How well do first-principles methods describe Ca4O(PO4)2 (P21)?

Formation energy
- calculated, DFT-r2SCAN: -3.149 eV/atom
- experiment: -4760 kJ/mol, or -3.29 eV/atom (formation enthalpy)

Volume
- calculated, DFT-r2SCAN: 13.14 Å³/atom
- experiment: 13.29 Å³/atom (diffraction)

Density
- calculated, DFT-r2SCAN: 3.09 g/cm³
- experiment: 3.051 g/cm³ (monoclinic (hilgenstockite), 298 K, calculated from unit cell, X-ray density)
- experiment: 3.1 g/cm³ (ceramic, described as dense)